When the (100) surface of TiNbO4 (I-4m2) (5.9 Å film) is calculated with PBE, the work function is 3.69 eV.
We ran SCAN on the neutral C vacancy (VC) in cubic CNb (32 atoms/cell) and found that its density of states within about 0.4 eV of the Fermi energy is 0.367 states/eV per atom.
We ran PBE+D3 on a 2D sheet of brucite (H₂MgO₂) (layer count 3) and found that its electron affinity χ is 0.35 eV.
When the AlAsIn₂Sb₂ (112̄0) surface (P3m1, #156) (d_slab = 6.7 Å) is calculated with PET-OMAD-S (machine-learned potential), the surface energy is 0.44 J m⁻².
When substitutional Ge on the Al site (GeAl) (14-fold site) in Al₃Cu₂Ir (C2/m, #12) (1 of 12 replaced) is calculated with PBEsol, the substitution energy E_sub is 1.46 eV.
We ran PBEsol on a neutral As-on-P antisite in In2PAs (P-4m2) (32-atom cell, from the pure elements) (remark: doubtful) and found that its E_form is 0.01 eV.
We ran MACE-MPA-0 (machine-learned potential) on alpha-Zr and found that its atomic volume is 23.5 Å3/atom. When Zr (P63/mmc) is measured, the volume is 23.28 Å³/atom (diffraction).
We ran PBE on CGePb₂ (R3m, #160) and found that its unit cell dimension a is 4.117 Å and its cell parameter along the c axis is 21.33 Å.
We ran PBE on substitutional B on the Ni site (BNi) in Al₄Co₃Ni (Im3̄m, #229) (1 of 4 replaced) and found that its unit cell dimension a is 5.714 Å, its mean distance between the dopant and its 8 nearest neighbours is 2.428 Å and its volume change per atom is -0.870 %.
We ran EAM (force field) on Al₄CuTi (P4/nmm, #129) (remark: doubtful: it relaxed to a cell whose proportions differ from the given one's by over 8%) and found that its atomic volume is 19.0 Å3/atom.
We ran PET-OMat-S (machine-learned potential) on a neutral Si-on-Ge antisite (site 7 of 11) in Ge11Si (P3m1) (36-atom cell, Ge-rich) and found that its E_form is -0.02 eV.
When substitutional Zn on the Co site (ZnCo) in C15 Co₂Ta (1 of 16 replaced) is calculated with PBE, the density of states within about 0.4 eV of the Fermi energy is 1.394 states/eV per atom, the near-EF spin polarization is -4.62 % and the maximum spin magnetic moment on a single atom is 0.158 μ_B.